DFT results

Formula & Space group & System & experiment & Method & Remark & Result \\
\hline
Mg3P2 & Pn-3m & - & volume = 20.75 Å³/atom (diffraction) & PET-MAD-S 1.6 (machine-learned potential) & - & volume 21.5 Å^3/atom \\
Te2 W1 & - & point defect Sb_Te in a sheet, in-plane strain ε_xx = ε_yy = +1%, 7.14% Sb & - & HSE06 & doubtful: the moment doesn't fit the electron count, so bands are partly filled on this k-mesh & calculated largest E_g near the Fermi energy 1.208 eV; calculated energy separation between the highest filled and lowest empty states 0.000 eV; total magnetization of the cell 0.501 Bohr magnetons; max. atomic spin moment m_s 0.070 Bohr magnetons \\
TaWS2Se2 & P3m1 & neutral S vacancy (next to 3 W), 24-atom cell & - & PBE & - & density of states N(E) averaged over approximately E_F ± 0.4 eV 0.402 states/eV per atom \\
trigonal N1 W1 & P3m1, #156 & point defect V_N[0], supercell of 36 atoms, under nitrogen-rich conditions & - & PET-OMat-S (machine-learned potential) & - & formation energy 1.74 eV \\
rock-salt AgCl (001) & - & film thickness 8.4 Å & - & r2SCAN & doubtful: it includes the strain energy of another functional's geometry & E_surf 0.25 J/m^2 \\
cubic BaHfS3 & - & point defect Hf_Ba[0], 40 atoms per supercell, pure elements as reference & - & MS2 & doubtful: it includes the strain energy of another functional's geometry & formation energy 7.95 eV \\
zinc-blende ZnO & - & - & band gap = 3.27 eV (zinc blende) & PBE0 & - & calculated E_gap 3.01 eV \\
CdZnSe2 & P-4m2 & neutral Zn vacancy, under +3% of biaxial strain in the (001) plane, 32-atom cell & - & WC & doubtful: the moment doesn't fit the electron count, so bands are partly filled on this k-mesh & total magnetization of the cell 0.888 Bohr magnetons; max. atomic spin moment m_s 0.127 Bohr magnetons \\
monoclinic C1 N3 Zr4 & P2/m, #10 & point defect Cl_N (site 1 of 3), 1 of 12 replaced & - & r2SCAN & - & cell length a 5.597 Å; lattice constant b 3.237 Å; unit-cell parameter c 5.609 Å; ⟨d⟩ from the doped site to its 6 NNs 2.517 Å; change in average atomic volume 3.046 % \\
orthorhombic O4 Si1 Sn1 & Cmmm, #65 & point defect V_O[0] (4-fold site), 24 atoms per supercell, pure elements as reference & - & PBEsol & - & formation energy 3.71 eV \\
orthorhombic Ge1 O8 Si1 Sn2 & Cmmm, #65 & - & - & PBEsol & - & formation energy referenced to the Cmmm phases of SnGeO4 and SnSiO4 0.230 meV atom⁻¹ \\
monoclinic N5 Sc3 Y2 & C2/m, #12 & point defect Y_Sc[0] (site 1 of 2), 30 atoms per supercell, pure elements as reference & - & PBE & doubtful: it includes the strain energy of another functional's geometry & formation energy 0.83 eV \\
AuCu3-type LaPb3 & - & - & volume = 30.16 Å³/atom (diffraction) & PBE & - & volume 30.9 Å^3/atom \\
cubic Hf3 N4 Ti1 & Pm-3m, #221 & - & - & LDA & - & volume 10.7 Å^3/atom \\
rhombohedral S2 Se1 Zn3 (11-20) & R3m, #160 & film thickness 7.7 Å & - & LDA & - & ionization potential (IP) 6.12 eV \\
β-LiPb & - & - & - & r2SCAN & - & density of states N(E) averaged over approximately E_F ± 0.2 eV 0.320 states/eV per atom; ⟨v_F⟩ 15.00 10⁵ m/s \\